Computed values

Task: estimate the DFT-LDA result for Ta$_2$MnAu$_9$ (P4/mmm).
Answer: near-Fermi-level density of states (DOS, window half-width ≈ 0.4 eV) 1.127 states/eV per atom, degree of spin polarisation around E$_F$ -16.73 % and largest on-site spin moment 4.217 μB

Q: What does SevenNet-0 (machine-learned potential) give for ordered Sn$_{0.3}$Ge$_{0.4}$Si$_{0.3}$ (Imm2) ((001) in-plane biaxial strain of +1.5%)?
A: The E$_{strain}$ is 2.161 meV per atom and the ⟨σ$_∥$⟩ (tension positive) is 0.862 GPa.

Q: What does r2SCAN meta-GGA give for HfMn$_3$Ga$_8$ (P3m1) (at a pressure of 3 GPa)?
A: The cell volume per atom is 15.7 A^3/atom.

Task: estimate the PET-OMat-S (machine-learned potential) result for In$_4$Sn$_4$Bi$_3$Sb (P$\bar{4}$3m) (at a pressure of 0.5 GPa).
Answer: cell volume per atom 34.1 A^3/atom

Q: What does PBEsol+DMFT give for FePt3Ni12 (P4/mmm)?
A: The largest lasting magnetic moment of any d shell in the paramagnetic regime is 2.546 μB and the maximum instantaneous local moment of a d shell is 2.760 μB.

Q: What does DFT (PBEsol) give for In$_7$NAs$_3$Bi$_3$ (R3m) (with the lattice vectors of In$_7$NAs$_3$Sb$_3$)?
A: The near-Fermi-level density of states (DOS, window half-width ≈ 0.4 eV) is 0.172 states/eV per atom.

Task: estimate the PET-MAD-S 1.6 (machine-learned potential) result for AuSn (Cmmm) (remark: doubtful).
Answer: B$_0$ 79 GPa

Task: estimate the HSE06+D3 result for C4H8I4Sn (P-421c) (+0.5% biaxial strain in the (110) plane).
Answer: theoretical VBM–CBM gap 4.23 eV

Q: What does DFT (PBEsol) give for UCoGa (P$\bar{6}$2m)?
A: The transverse wave speed c$_T$ in a polycrystalline solid is 2.086 km/s and the θ$_D$ from elastic constants is 278.1 K.

When LiTaO3 (R3c) is measured, a = 5.15, c = 13.756 Å (298 K, powder XRD) and the density is 7450 kg/m³ (single crystal, trigonal 3m).
Q: What does DFT (PBEsol) give for ferroelectric LiTaO3 (R3c)?
A: The unit-cell edge length a is 5.144 Å, the c-axis lattice parameter is 13.78 Å, the density ρ is 7.442 g/cm3 and the mean NN distance is 1.945 Å.

Task: estimate the HSE06+D3 result for CS$_2$ (Cmce).
Answer: distance from C to its farthest first-shell neighbor 1.543 Å

Q: What does BEEF-vdW give for Fe$_5$Al$_3$ (Cmmm) (uniaxial strain ∥ [001]: +1.5%)?
A: The near-Fermi-level density of states (DOS, window half-width ≈ 0.2 eV) is 1.149 states/eV per atom, the degree of spin polarisation around E$_F$ is -62.39 % and the largest on-site spin moment is 2.497 μB.